We ran r2SCAN on TiRuO4 (Cmmm) and found that its calculated E_gap is 0.00 eV. When the Ta-Ti-Ru-Co compound TaTiRu2Co2 (Imm2, no. 44) (-3% biaxial strain in the (010) plane) is calculated with r2SCAN, the calculated E_gap is 0.00 eV. We ran GFN1-xTB (tight binding) on 2H-silicon carbide (+2% biaxial strain in the (0001) plane) and found that its calculated E_gap is 2.86 eV. When unstrained SiC (2H, P63mc) is measured, the band gap is 3.35 eV (indirect). We ran HSE03 on HfO6Si2 (C2, no. 5) (on the lattice of TiSi2O6) and found that its calculated E_gap is 6.61 eV. We ran PBEsol+D3(BJ) on CdS5SeZn5 (P3m1, no. 156) and found that its calculated E_gap is 1.29 eV. We ran WC on Cs2BaZrS4 (P-3m1) and found that its calculated E_gap is 0.00 eV. When the Co-Fe compound CoFe (R-3m, no. 166) is calculated with SCAN, the calculated E_gap is 0.00 eV. When CoFe (phase not stated) is measured, the band gap is 0 eV (metallic, no gap). We ran HSE06@PBE on rutile germania (P42/mnm, no. 136) and found that its calculated E_gap is 2.96 eV. When it is measured, the band gap is 4.68 eV (rutile, 10 K, optical absorption).